Comparing methods with experiment: bulk modulus

pyrochlore Gd2Mo2O7. Calculations give 199 GPa with r2SCAN. Measurements give 151.8 GPa (powder, 295 K, synchrotron XRD in a diamond anvil cell).

alpha-GeSe (Pnma). Calculations give 28.95 GPa with rev-vdW-DF2, 40.25 GPa with LDA, 23 GPa with r2SCAN, 29 GPa with r2SCAN+rVV10 and 28.4 GPa with rVV10. Measurements give 37.9 GPa.

Ni2SiO4 (Fd-3m). Calculations give 222 GPa with PBEsol, 223 GPa with HSE06, 249.5 GPa with MACE-MPA-0 (machine-learned potential), 225 GPa with PBE0 and 227 GPa with r2SCAN. Measurements give 226 GPa (spinel, single crystal, 298 K, adiabatic).

cubic Laves phase ZrFe2. Calculations give 134 GPa with r2SCAN, 123 GPa with HSE06, 162 GPa with PBEsol, Reuss's bound at 300 K, on the crystal relaxed again in that, 206 GPa with LDA and 152 GPa with PBE. In the lab it is 148.2 GPa (C15 Laves, polycrystal, corrected for porosity, ultrasonic pulse-echo) and 129 GPa (polycrystal, sound velocities).

sapphire (Al2O3). Calculations give 258 GPa with PBE0, 230 GPa with PBE, 268 GPa with HSE06+D3, 242 GPa with PBEsol and 258 GPa with LDA. Experiment gives 254 GPa (corundum (α), 300 K, ruby, 0.05 mol% Cr3+, to 9 GPa), 250 GPa (corundum), 253 GPa (corundum, adiabatic) and 252 GPa (300 K, isothermal, isotropic average from single-crystal moduli).

Ni3Sn-type LaAl3. Calculations give 68 GPa with PBEsol and 65 GPa with r2SCAN. In the lab it is 63 GPa (high-pressure equation of state).

Eu3Fe5O12 (Ia-3d). Calculations give 161 GPa with PBE0, 152 GPa with r2SCAN, 127 GPa with PBE, 138 GPa with LDA and 162 GPa with r2SCANh. In the lab it is 155 GPa (garnet, single crystal, 298 K, from single-crystal stiffnesses).

cubic ScN. Calculations give 214.1 GPa with PBEsol, 218.6 GPa with MS2, 196 GPa with PET-OMat-S (machine-learned potential), 217.9 GPa with LAK and 220.7 GPa with LDA. In the lab it is 221 GPa (powder, synchrotron XRD in a diamond anvil cell to 53.9 GPa).